Computed values

compound & symmetry & system & theory & result & expt. \\
\hline
In$_3$GaAl$_3$N$_7$ & Cm & $\mathrm{C_{N}}$ (site 7 of 7), 1 in 21 & DD-RSH-CAM & calculated largest gap near E$_F$ 1.759 eV; calculated E$_{LUMO}$ − E$_{HOMO}$ 1.759 eV; net magnetic moment of the simulation cell (spin only) 1 μB; maximum site-projected spin moment 0.416 μB & - \\
MgZn7S5Se3 & P3m1 & P substituting for S (site 5 of 5), 1 in 15 & GGA-PBEsol & calculated largest gap near E$_F$ 1.438 eV; calculated E$_{LUMO}$ − E$_{HOMO}$ 0.000 eV & - \\
K3H2F & I4/mmm & O substituting for F, 1 in 9 & B1WC & calculated largest gap near E$_F$ 3.494 eV; calculated E$_{LUMO}$ − E$_{HOMO}$ 1.562 eV; net magnetic moment of the simulation cell (spin only) 1 μB; maximum site-projected spin moment 0.723 μB & - \\
dilithium peroxide (LiO) & P$\bar{6}$m2 & $\mathrm{V_{Li}}^{0}$ (site 1 of 2), 48-atom cell & r²SCAN+D3(BJ) & calculated largest gap near E$_F$ 2.458 eV; calculated E$_{LUMO}$ − E$_{HOMO}$ 0.000 eV & undoped LiO (P63/mmc): optical gap 3.0 eV (powder, 295 K, UV/Vis diffuse reflectance) \\
CuBiSeTe & - & isolated sheet & HSE & calculated largest gap near E$_F$ 0.887 eV; calculated E$_{LUMO}$ − E$_{HOMO}$ 0.887 eV & - \\
bismuth oxytelluride (Bi$_2$O$_2$Te) & I4/mmm & - & ωB97X & calculated largest gap near E$_F$ 4.235 eV; calculated E$_{LUMO}$ − E$_{HOMO}$ 4.235 eV & - \\
TiSn$_3$S$_8$ & R$\bar{3}$m & $\mathrm{P_{S}}$ (next to 2 Sn and 1 Ti), 1 in 16 & PBE0 & calculated largest gap near E$_F$ 1.757 eV; calculated E$_{LUMO}$ − E$_{HOMO}$ 1.757 eV; net magnetic moment of the simulation cell (spin only) 1 μB; maximum site-projected spin moment 0.339 μB & - \\
SnSi7C8 & Fmm2 & - & HSE & calculated largest gap near E$_F$ 2.173 eV; calculated E$_{LUMO}$ − E$_{HOMO}$ 2.173 eV & - \\